Computed values

Pb5Se4Te (R-3m), at 8 GPa
functional: LDA (VWN)
remark: doubtful: the gap is so narrow that the bands may be crossed or inverted
computed minimum direct band gap: 0.022 eV

In$_{2}$Se$_{5}$S (P1, triclinic), uniaxial strain ∥ [001]: -1%
functional: rVV10
computed minimum direct band gap: 0.402 eV

AgAuIn$_{2}$Se$_{4}$ (I$\bar{4}$, tetragonal)
functional: HSE06
computed minimum direct band gap: 0.405 eV
hole effective mass m$_{h}$* harmonically averaged over directions: 0.134 m0

Mg$_{5}$S$_{4}$Te (I$\bar{4}$m2, tetragonal), (001) biaxial strain, ε = +1%
functional: PBEsol
computed minimum direct band gap: 1.955 eV

ilmenite-type MgTiO$_{3}$
functional: HLE17
computed minimum direct band gap: 3.620 eV
expt.: band gap 3.7 eV (298 K)

β-Lu$_{2}$Si$_{2}$O$_{7}$, (100) biaxial strain, ε = -1.5%
functional: HSE06
computed minimum direct band gap: 6.518 eV
expt.: unstrained Lu2Si2O7 (C2/m): optical gap 7.15 eV (10 K, exciton peak in synchrotron VUV luminescence excitation)

In$_{4}$SiO$_{8}$ (C2/m, monoclinic)
functional: PBEsol
computed minimum direct band gap: 1.403 eV

MgSeO$_{4}$ (Cmcm, orthorhombic)
functional: HSE06
computed minimum direct band gap: 5.315 eV

NaAgBr$_{2}$ (R$\bar{3}$m, rhombohedral)
functional: HSE12s
computed minimum direct band gap: 3.874 eV

Rb3AuI2 (I4/mmm)
functional: TPSS
computed minimum direct band gap: 3.268 eV

BeGaAlSe$_{4}$ (I$\bar{4}$, tetragonal)
functional: r2SCAN+D3(BJ)
computed minimum direct band gap: 2.412 eV

B4P2AsSb (P-4m2), -3% uniaxial strain along [001]
functional: PBE0
computed minimum direct band gap: 2.133 eV

Mg$_{4}$ZnSe$_{5}$ (R$\bar{3}$m, rhombohedral)
functional: HSE06
computed minimum direct band gap: 2.330 eV

Br (P2$_{1}$/c, monoclinic)
functional: optB88-vdW
computed minimum direct band gap: 1.011 eV

Zn$_{4}$HgTe$_{5}$ (R3m, rhombohedral)
functional: r2SCAN+D3(BJ)-ATM
computed minimum direct band gap: 0.871 eV

HGaO2 (R3m)
functional: HSE06
computed minimum direct band gap: 5.787 eV
expt.: HGaO2 (Pnma): band gap 4.9 eV (nanostructure, UV-vis absorption)

Ga$_{4}$PAsSb$_{2}$ (Amm2, orthorhombic)
functional: r²SCAN
computed minimum direct band gap: 0.356 eV

B1 CdS, uniaxial ε_[110] = +1%, ε$_{⊥}$ = 0
functional: r²SCAN
computed minimum direct band gap: 2.207 eV
expt.: unstrained CdS (P63mc): band gap 2.4 eV (bulk)

Rb$_{2}$HfIBr$_{5}$ (I4mm, tetragonal)
functional: MS1
computed minimum direct band gap: 3.167 eV

KC2N2Br (C2/m)
functional: M08-HX
computed minimum direct band gap: 8.431 eV

InGa3P2Sb2 (P-4m2), -3% biaxial strain in the (001) plane
functional: r2SCANh
computed minimum direct band gap: 0.886 eV

wurtzite BP, uniaxial ε_[0001] = +1.6%, ε$_{⊥}$ = 0
functional: rSCAN
computed minimum direct band gap: 3.008 eV
expt.: BP (F-43m): smallest direct gap 4.25 eV (film, photo- and electroreflectance)

RaAl$_{2}$H$_{6}$ (R3m, rhombohedral)
functional: PBEsol
computed minimum direct band gap: 1.750 eV

FrNa2AsS4 (I-42m)
functional: r2SCANh
computed minimum direct band gap: 3.222 eV